First-principles data

Task: estimate the r²SCAN result for CoNiGeSi (space group Pm, #6) (-1% equibiaxial strain in (001)).
Answer: longest center-to-vertex distance in the Si coordination polyhedron 2.354 angstrom and (001) out-of-plane strain 0.978 %

Q: What does GGA-PBEsol give for Si4Ge3Sn (space group Pmm2) (+1.5% biaxial strain in the (010) plane) (remark: doubtful: the gap is so narrow that the bands may be inverted)?
A: The CBM effective mass is 0.13 m_0.

Q: What does r2SCANh give for C18H10Cl2O2Se2 (space group P-1)?
A: The calculated bandgap energy is 1.82 eV.

Task: estimate the PET-OMat-S (machine-learned potential) result for Zr$_2$CoSb (space group P2$_1$/m, #11).
Answer: volume per atom 19.9 A^3/atom

Task: estimate the optB88-vdW+SOC result for UPdIn (space group P-62m, #189).
Answer: near-Fermi-level density of states (DOS, window half-width ≈ 0.2 eV) 1.873 states/eV per atom, maximum site-projected spin moment 1.857 μ_B and max. abs. orbital moment on a single atom 2.438 μ_B
As measured, UPdIn (P-62m) has an ordered moment of 1.5 μB (for U).

Task: estimate the r²SCAN result for Ti$_2$Nb$_4$Mo$_8$AlAg (space group C2/m, #12).
Answer: smallest first-neighbour distance of aluminum 2.749 angstrom and longest center-to-vertex distance in the Al coordination polyhedron 2.773 angstrom

Q: What does rev-vdW-DF2 give for PbSeS (space group P-4m2)?
A: The crystal density is 6.263 g/cm^3, the mean nearest-neighbour distance is 2.653 angstrom, the lattice parameter a is 4.191 angstrom, the c-axis lattice parameter is 9.606 angstrom and the Pb-site bond length averaged over the 4 nearest neighbours is 2.653 angstrom.

Task: estimate the GGA-PBEsol result for IrMn7 (space group Fm-3m) (-0.5% uniaxial strain along [001]).
Answer: near-Fermi-level density of states (DOS, window half-width ≈ 0.2 eV) 1.513 states/eV per atom, maximum site-projected spin moment 0.000 μ_B, E$_{strained}$ − E$_{unstrained}$ 0.235 meV per atom and σ$_{uniaxial}$ (tensile > 0) -1.387 GPa

Task: estimate the r2SCAN+rVV10 result for Cr$_2$InC (space group R3m, #160).
Answer: near-Fermi-level density of states (DOS, window half-width ≈ 0.2 eV) 0.809 states/eV per atom and ⟨v$_F$⟩ 2.612 10⁵ m/s

Q: What does PET-OMat-S (machine-learned potential) give for ordered Ba$_{2.5}$Sr$_{1.5}$CaZn (space group I4mm, #107) (ordered I4mm structure with 47% unlike-atom pairs)?
A: The volume per atom is 48.0 A^3/atom.

Q: What does HSE give for CuHgGe$_2$P$_3$As (space group P1, #1)?
A: The calculated bandgap energy is 0.00 eV.

Task: estimate the PET-OMat-S (machine-learned potential) result for Co4AgTi5 (space group P4/mmm).
Answer: bulk modulus 139 GPa

Task: estimate the PBEsol+D3(BJ) result for a 2D slab of indium monoselenide (InSe) (uniaxial strain ε$_{xx}$ = -0.8%, x ∥ shortest lattice vector).
Answer: E$_{vac}$ − E$_{CBM}$ 4.15 eV

Q: What does r²SCAN give for WAlO4 (space group Immm)?
A: The crystal density is 7.487 g/cm^3, the mean nearest-neighbour distance is 1.903 angstrom, the lattice parameter a is 6.374 angstrom, the length of lattice vector b is 6.573 angstrom and the c-axis lattice parameter is 11.64 angstrom.
As measured, WAlO4 (C2/m) has a density of 7.69 g/cm³ (single crystal).

Task: estimate the GFN1-xTB (tight binding) result for Sn$_5$SiGe$_6$ (space group P3m1, #156) (-3% equibiaxial strain in (0001)).
Answer: volume per atom 26.5 A^3/atom

Task: estimate the MACE-MPA-0 (machine-learned potential) result for Zr$_2$CoPtCu$_2$Sn$_2$ (space group P-4m2, #115) (remark: without LO-TO splitting).
Answer: highest phonon wavenumber at q = 0 (without LO–TO splitting) 209 1/cm

Q: What does HSE give for LaFe2CoC (space group P4/mmm) (remark: doubtful: the cell isn't fully relaxed)?
A: The C44 is -88.99 GPa and the maximum site-projected spin moment is 2.740 μ_B.

Q: What does r2SCAN+D3(BJ) give for SnPt$_2$STe$_4$Se (space group Cm, #8) (+4.5% shear deformation between [001] and [010])?
A: The near-Fermi-level density of states (DOS, window half-width ≈ 0.2 eV) is 0.158 states/eV per atom, the E$_{strained}$ − E$_{unstrained}$ is 1.812 meV per atom and the shear stress component is 0.501 GPa.

Task: estimate the r²SCAN result for IrGe (space group Pnma, #62) (at 6 GPa).
Answer: R(589 nm) 40.51 %, optical constant n at 589 nm 3.545, k at 589 nm 1.783, optical constant n at 193 nm 2.577 and k at 193 nm 2.419

Task: estimate the GGA-PBEsol result for VCo$_5$Ga$_6$ (space group Immm, #71).
Answer: ΔE$_f$ -0.26 eV atom⁻¹

Q: What does MACE-MPA-0 (machine-learned potential) give for MnGe3Te4 (space group R-3m)?
A: The ΔE$_f$ is -0.10 eV atom⁻¹.

Task: estimate the GGA-PBEsol result for dicopper tin trisulfide (Cu$_2$SnS$_3$) (space group P-3m1, #164).
Answer: C33 140.1 GPa, C44 23.55 GPa, VRH Poisson's ratio 0.379, polycrystalline P-wave velocity 4.741 km/s, polycrystalline transverse sound velocity 2.091 km/s and Θ$_D$ (elastic) 276.9 K
In experiments on Cu2SnS3 (high-temperature cubic, F-43m), the longitudinal speed of sound is 4.95 km/s (polycrystal, ultrasonic). In experiments on Cu2SnS3 (phase not stated), the Debye temperature is 214 K.

Q: What does rVV10 give for ordered Zr$_{0.5}$Ti$_{0.5}$S$_3$ (space group P-1, #2)?
A: The CBM effective mass is 0.95 m_0.

Q: What does optB86b-vdW give for Fe$_3$CoPtNi$_7$ (space group Pmm2, #25)?
A: The calculated bandgap energy is 0.00 eV.